According to LAK ΔSCF on r2SCAN geometries, an O atom (bonded to 4 Hf at 2.07 to 2.37 Å; 3.1 Å into the amorphous HfO2 from the electrode's outer plane) in a stack of metal-insulator-metal structure with Pt(111) electrodes and an amorphous HfO2 dielectric (remark: atoms' shifts narrowly missed their lab check; one small model of the interface; the stack has a lower, rebuilt form; the oxide's binding energies are probably too high) has a core-level O 1s binding energy (from the Fermi level, calibrated to one measured line) of 529.76 eV.
According to r2SCAN, a missing As atom near the interface of Al2O3 on In0.5Ga0.5As(001) terminated by cations (1.9 Å into the In0.5Ga0.5As from interface 2, the lower cation-terminated (001) face of In0.5Ga0.5As against Al2O3, at a site bonded to 2 Ga + 2 In, Fermi level at the VBM of In0.5Ga0.5As, against grey As) (remark: one site in one model; the defect moves or rebonds away from this site; not checked against measurements) has a formation energy (charge +3) of 2.02 eV and a formation energy (charge +2) of 2.18 eV.
According to DD-r2SCAN, Y in an interstitial position in silicon (total magnetization (μB): 2 for q = +1, 3 for q = 0) (remark: the spin is unsure; from an extrapolated curve; such barriers missed their lab check, and real ones can be far lower) has a classical capture barrier from the configuration-coordinate curves (electron capture at charge +1) of 0.24 eV.
At the ωB97M-V without VV10//ωB97X-D3(BJ) level, gaseous Al(O2CH)3 (name: tris(formato)aluminium) shows a dipole moment of 0.00 D.
At the HISS + one-dimensional multiphonon theory with HSE06 coupling level, a substitutional Sr impurity at the Hf site in monoclinic hafnia [P21/c] (μ_tot(q = +2) = 2 μB, μ_tot(q = +1) = 1 μB, q = +2 in a metastable atomic configuration) (remark: the host also self-traps holes; from an extrapolated curve; such values missed their lab check badly, and real capture can be far faster) shows a direct multiphonon capture cross-section at 300 K (hole capture at charge +1) of 1.4e-17 cm².
At the LDA on r2SCAN geometries level, slip by 1/3[-12-10] on (10-10) in rhenium [P63/mmc] (normal strain of −3% across the plane (negative = compressive), σ⊥ held at the resulting value and its work included) (remark: not checked against measurements) shows a unstable stacking fault energy (relaxed only along the normal) of 1469 mJ/m².
Measurements on Pd5InAs (P4/mmm) find a = 3.987, c = 6.985 Å (powder XRD). According to r2SCAN, Pd5InAs [P4/mmm] has a lattice constant a of 4.013 Å and a lattice constant c of 7.025 Å.
According to optB88-vdW//rev-vdW-DF2, the SiCl* ⟶ Cl* + Si* dissociation on the Si-terminated (110) facet of Mo3Si (remark: not checked against measurements) has a reaction energy (each species adsorbed separately) of -0.07 eV.
At the rev-vdW-DF2 level, the reaction CH3CO* + O* → CH2CO* + OH* on the Ir(211) surface (remark: this method missed its lab check; the barrier may be too low, as DFT didn't follow the whole path) shows an activation barrier from the separately adsorbed reactants of 1.58 eV.
At the B2GP-PLYP-D3(BJ)//ωB97X-D3(BJ) level, the gas-phase dissociative ionization e⁻ + Zr(CH2tBu)Cl3 → ZrCl3⁺ + CH2tBu + 2 e⁻ (remark: not checked against measurements) shows a thermochemical threshold energy at 0 K of 10.79 eV.
At the r2SCAN level, yttrium-doped AlN, hexagonal BN-like polymorph with planarity enforced, 33.3% cation-site doping (fully relaxed, single Al32Y16N48 SQS) (remark: not checked against measurements) shows a lattice constant a of 3.525 Å and a lattice constant c of 4.569 Å.
At the LAK on r2SCAN geometries level, a Zn atom (bonded to 4 O; 3.45 Å from the defect) at an O vacancy holding one H (charge +1; as H on metal; the missing O was bonded to 2 In, 1 Ga and 1 Zn; nearest metals In at 2.0 Å, In at 2.2 Å, Zn at 2.5 Å, Ga at 2.8 Å and Zn at 3.6 Å) in amorphous In-Ga-Zn oxide (In:Ga:Zn = 5:1:3) (remark: such values missed their lab check; a learned potential made the glass; the structure isn't a minimum in HSE06) shows a quadrupole coupling C_Q of ⁶⁷Zn of 17.3 MHz.